Sr7CaRh2O12 [R32, #155] by DFT-r2SCAN → formation energy from the elements -2.55 eV atom⁻¹
SrCu4TiO(PO4)4 [P4212] by DFT-r2SCAN → formation energy from the elements -2.19 eV atom⁻¹
Sr2MnAs2 [Ibam, #72] by r2SCAN+rVV10 → formation energy from the elements -1.19 eV atom⁻¹
Hg2CdTe2S [Cmc21, #36] by r2SCAN+rVV10 → formation energy from the elements -0.31 eV atom⁻¹
BaCu3InS4 [Ama2] by DFT-r2SCAN → formation energy from the elements -0.90 eV atom⁻¹
Sb4Te3 [R-3m, #166] by r2SCAN+rVV10 → formation energy from the elements -0.09 eV atom⁻¹
RbVCl3 [P63/mmc, #194] by r2SCAN+U+rVV10 → formation energy from the elements -1.93 eV atom⁻¹
SrZn2O3 [Immm, #71] by DFT-r2SCAN → formation energy from the elements -2.06 eV atom⁻¹
BaTeSe2 [Pm, #6] by r2SCAN+rVV10 → formation energy from the elements -1.23 eV atom⁻¹
SrMn3(PO4)3 [Imma] by r2SCAN+U → formation energy from the elements -2.61 eV atom⁻¹
BaGaAlS4 [P4/nbm, #125] by r2SCAN+rVV10 → formation energy from the elements -1.56 eV atom⁻¹
PtSnTe [Pca21, #29] by DFT-r2SCAN → formation energy from the elements -0.56 eV atom⁻¹
Be(H2PO2)2 [P41212, #92] by r2SCAN+rVV10 → formation energy from the elements -1.47 eV atom⁻¹
Ba2AgCuTe2F2 [P-4m2, #115] by DFT-r2SCAN → formation energy from the elements -2.15 eV atom⁻¹
Ba2YbBiO6 [R-3, #148] by DFT-r2SCAN → formation energy from the elements -2.57 eV atom⁻¹
CuGeON [Pmc21, #26] by DFT-r2SCAN → formation energy from the elements -0.63 eV atom⁻¹
CoFeCrO4 [Imma, #74] by r2SCAN+U → formation energy from the elements -1.85 eV atom⁻¹
double perovskite La2CoIrO6 by r2SCAN+U → formation energy from the elements -2.50 eV atom⁻¹
Ag2AsPSe4 [P1, #1] by r2SCAN+rVV10 → formation energy from the elements -0.06 eV atom⁻¹
BaMgSbF [P4/nmm] by r2SCAN+rVV10 → formation energy from the elements -2.22 eV atom⁻¹
LaScTeO6 [P-31c, #163] by DFT-r2SCAN → formation energy from the elements -2.71 eV atom⁻¹
Cr2TiO5 [Cmcm, #63] by r2SCAN+U → formation energy from the elements -2.68 eV atom⁻¹
Y2MoO6 [I41/acd, #142] by DFT-r2SCAN → formation energy from the elements -3.19 eV atom⁻¹
TlAgS [Pnma, #62] by DFT-r2SCAN → formation energy from the elements -0.29 eV atom⁻¹; vs experiment: formation enthalpy = -72.91 kJ/mol (298 K, EMF)